Computed values

When monoclinic Ba6 Pt1 S5 [C2/m, #12] is calculated with r²SCAN+rVV10, the rms displacement at 298 K (S, a) is 0.107 Å, the rms displacement at 298 K (S, b) is 0.107 Å and the rms displacement at 298 K (S, c) is 0.108 Å.

When orthorhombic zirconyl fluoride [Pca2₁, #29] is calculated with r²SCAN and r²SCAN+rVV10, the static dielectric constant is 13.

We ran r²SCAN on orthorhombic Ag1 S3 Ta1 [Cmcm, #63] (evaluated at temperature T = 300 K) and found that its lattice thermal conductivity within one 100 nm grain (a) is 4.8 W/(m K), its lattice thermal conductivity within one 100 nm grain (b) is 0.76 W/(m K) and its lattice thermal conductivity within one 100 nm grain (c) is 5.1 W/(m K).

We ran r²SCAN on tetragonal Ge2 Hf3 [P4/mbm, #127] and found that its resistivity at 300 K (a) is 47 μΩ cm and its resistivity at 300 K (c) is 41 μΩ cm. Measurements on it find a resistivity of 110 μΩ cm (polycrystal, 293 K, four-probe).

We ran r²SCAN on tetragonal dihafnium silicide [I4/mcm, #140] (evaluated at temperature T = 300 K) (remark: metallic, and in good metals electrons carry most of the heat; the lattice part leaves out scattering by electrons, so may be too high) and found that its electronic thermal conductivity by Wiedemann Franz at 300 K is 32 W/(m K), its lattice thermal conductivity (a) is 46 W/(m K), its lattice thermal conductivity (b) is 46 W/(m K) and its lattice thermal conductivity (c) is 53 W/(m K).

We ran HSE06 + SOC on monoclinic As1 Ge2 P3 Zn2 [C2, #5] and found that its undoped Seebeck coefficient (best conducting, 900 K) is -104 μV/K, its undoped Seebeck coefficient (second, 900 K) is -35 μV/K and its undoped Seebeck coefficient (third, 900 K) is -52 μV/K.

When monoclinic Ba1 Ca2 Sr1 Te4 [P2/m, #10] is calculated with r²SCAN+rVV10, the rms displacement along one axis at 0 K (Ba) is 0.040 Å, the rms displacement along one axis at 0 K (Sr) is 0.046 Å, the rms displacement along one axis at 0 K (Ca) is 0.056 Å and the rms displacement along one axis at 0 K (Te) is 0.041 Å.

When NaPO3 [P-1] is calculated with r²SCAN, the mean on site force constant (Na) is 57 N/m, the mean on site force constant (P) is 1036 N/m and the mean on site force constant (O) is 383 N/m.

When löllingite (iron diarsenide) is calculated with r²SCAN, the mean linear thermal expansion (100 K) is 3.7 ppm/K, the mean linear thermal expansion (200 K) is 6.8 ppm/K, the mean linear thermal expansion (300 K) is 7.8 ppm/K, the mean linear thermal expansion (400 K) is 8.2 ppm/K, the mean linear thermal expansion (500 K) is 8.4 ppm/K and the mean linear thermal expansion (700 K) is 8.6 ppm/K.

We ran HSE on rhombohedral O6 Pb2 Sb1 Tm1 [R3̄, #148] and found that its electronic permittivity is 5.00, its refractive index is 2.24, its birefringence is 0.005, its reflectance below the gap is 0.146 and its electronic polarisability is 19.2 Å³ per formula unit.

We ran r²SCAN on monoclinic Cu2 S1 Se3 Si1 Zn1 [Cm, #8] and found that its rms displacement at 298 K (Cu, a) is 0.130 Å, its rms displacement at 298 K (Cu, b) is 0.123 Å, its rms displacement at 298 K (Cu, c) is 0.125 Å, its rms displacement at 298 K (Zn, a) is 0.115 Å, its rms displacement at 298 K (Zn, b) is 0.109 Å and its rms displacement at 298 K (Zn, c) is 0.116 Å.

We ran r²SCAN on spinel Er₂CdS₄ (evaluated at temperature T = 300 K) and found that its lattice thermal conductivity is 6.4 W/(m K), its isotopically pure lattice thermal conductivity is 6.5 W/(m K), its lattice thermal conductivity in 100 nm grains is 2.7 W/(m K), its lattice thermal diffusivity is 4.2 mm²/s, its isochoric heat capacity is 1.55 MJ/(m³ K) and its heat capacity weighted anharmonic linewidth percent of frequency is 1.7.